DFT results

Tl2TeI6 in P21/c | HSE06 | calculated bandgap energy 2.06 eV [experiment: optical gap 1.47 eV (optical)]
ZrCu4Al2 in I4/mmm | r2SCAN | bulk modulus B_0 145 GPa
Hf2SnP in P63/mmc | r2SCAN | magnetization M 0.00 μ_B/atom
Sc6TeO12 in R-3 | r2SCAN | calculated bandgap energy 4.31 eV
PbZrO4 in I41/a | PBE0 | ΔE_f -2.14 eV per atom
Sc2MgSi2 in P4/mbm | r2SCAN | ρ_ph(300 K) along the best-conducting direction (r2SCAN, SOC-corrected where applicable) 21.60 micro-ohm cm
MgIr2Si2 in I4/mmm | r2SCAN | G 64 GPa | Young's modulus E 171 GPa
Li4Mn3O8 in R-3m | Boltzmann equation in r2SCAN+U (remark: without scattering by spins) | ratio of maximum to minimum directional lattice thermal conductivity at 300 K from the Boltzmann transport equation with r2SCAN+U 2.96 | lattice thermal conductivity along the least conductive direction at 300 K (BTE, r2SCAN+U) 5.66 W/mK | average lattice thermal conductivity at 300 K (r2SCAN+U) 13.05 W/mK
ErHPo in P-6m2, (10-11) facet | r2SCAN (remark: may be polar) | surface energy per unit area 0.63 J m-2
B2 CoAl in Pm-3m, gap: HSE06 | PBEsol, with independent particles | layer thickness d (OD = 3, λ = 193 nm) 46 nm | optical constant n of the film at a wavelength of 193 nm 2.54 | k_film(193 nm) 2.24
GeSi3 in P-4m2 | G0W0 from r2SCAN | electron Fermi-surface complexity factor from one-shot GW 1 | electron effective mass m* from single-shot GW along the axis of smallest mass 0.24 m0 | largest principal electron effective mass (G₀W₀) 0.55 m0 | assured N_v*K* for electrons from one-shot GW 1 | assured electron density-of-states effective mass (G0W0) 0.37 m0
Nb2Rh in P42/mnm | r2SCAN | ΔE_f -0.36 eV per atom
Fe5Ge in P-3m1, (01-11) facet | r2SCAN | surface energy per unit area 2.17 J m-2
FeIr2 in Cmmm | phonons alone in PBEsol, with the spins held in order, at 300 K | electron mean free path due to electron-phonon scattering at 300 K 2.5 nm | phonon contribution to the electrical resistivity at 300 K 42.93 micro-ohm cm
double perovskite La2MgSnO6 | r2SCAN | ΔE_f -3.08 eV per atom
Pr3O4I in Cmcm | r2SCAN | high-frequency dielectric constant 4.22 | lowest optical phonon frequency at Γ 40 1/cm | max. Gamma-point phonon frequency (incl. LO/TO splitting) 563 1/cm
Pt2InGa in P21/m | r2SCAN | G 40 GPa | Young's modulus E 110 GPa
monoclinic Pt3Si | r2SCAN | minimum over directions of the r2SCAN phonon-limited resistivity ρ at 300 K 22.43 micro-ohm cm
In3AlAs4 in P-43m | G0W0 from r2SCAN, with spin-orbit coupling where it matters, at 300 K | valence-band density of states mass from G₀W₀ 0.93 m0
cubic BAs in F-43m | ensemble Monte Carlo (on r2SCAN's valleys corrected by HSE06) (remark: with couplings borrowed from higher states) | electron drift velocity at 100 kV/cm 1.03 10⁷ cm/s
NaTl in Fd-3m, (100) surface | r2SCAN | work function 3.01 eV
InGa3Te4 in P63mc | r2SCAN+rVV10 | magnetization M 0.00 μ_B/atom
Al5Si in Cmmm | r2SCAN | ΔE_f 0.10 eV per atom
MgFe4 in I4/m | r2SCAN | calculated bandgap energy 0.00 eV
Ga2GeSe in I-42d, (211) facet | r2SCAN | surface energy per unit area 0.68 J m-2
Ba2Ti11O24 in P1 | r2SCAN+rVV10 | G 56 GPa | Young's modulus E 147 GPa
La3Ti2N6 in I4/mmm | r2SCAN | theoretical density 6.19 g/cm³ | energy above the convex hull of competing phases -62 meV/atom | cohesive energy E_c 6.17 eV per atom | N(E_F) 0.24 per eV per atom
orthorhombic Mo2C | r2SCAN | ΔE_f -0.13 eV per atom [experiment: formation enthalpy -52.3 kJ/mol (orthorhombic, 298 K)]
Y3ScO6 in R3 | HSE06 | calculated bandgap energy 6.21 eV
Cu2MgSiTe4 in I-42m, temperature: 300, mass of: Te, mass: 32.1 | Boltzmann equation in r2SCAN, with Te's mass set to 32.1 | directionally averaged κ_L at 300 K from the r2SCAN phonon BTE with one element's mass altered 6.11 W/mK | largest principal value of the r2SCAN BTE lattice thermal conductivity tensor at 300 K with the mass of one element artificially altered 6.53 W/mK | κ_lat along the lowest-conductivity axis (T = 300 K, BTE, r²SCAN, mass of one atomic species changed) 5.28 W/mK | κ_L,max/κ_L,min at 300 K (r²SCAN, BTE, mass of one element modified) 1.24 | mean phonon thermal conductivity of the isotopically pure crystal at 300 K from the Boltzmann transport equation in r2SCAN, with the mass of one element altered 6.18 W/mK | average frequency-normalised phonon broadening at 300 K from Boltzmann transport in r2SCAN with a modified mass for one element 2.41 %
HfTaC in Pnma, (011) facet | r2SCAN | work function 3.49 eV
LaAgO2 in R-3m | HSE06 | volume per atom 19.4 Å³/atom